Calculated properties

ordered Hg₃P₀.₅As₁.₅ in R3̄m by PET-MAD-S 1.6 (machine-learned potential) => atomic volume 26.4 Å³/atom
NaLiTaNbO₆ in R3, -2.4% (0001) biaxial strain by PET-OMAD-S+D3(BJ) (machine-learned potential) => atomic volume 10.7 Å³/atom
3C-SiC in F-43m, -1.5% uniaxial strain along [001] by PET-OMAD-S (machine-learned potential) => atomic volume 10.3 Å³/atom [measured: unstrained SiC (F-43m): volume = 10.35 Å³/atom (diffraction)]
YAl₃N₄ in Pm3̄m by PET-MAD-S 1.6 (machine-learned potential) => atomic volume 10.3 Å³/atom